With HSE06, we obtain for K2SnAs2 (Ibam) a computed least direct gap of 1.87 eV.
Calculations on C2H2O4 (P21/c) with r2SCAN+D4 yield a volume of 9 Å³/atom. Measurements on C2H2O4 (P21/c) find a volume of 9.65 Å³/atom (192 K, diffraction).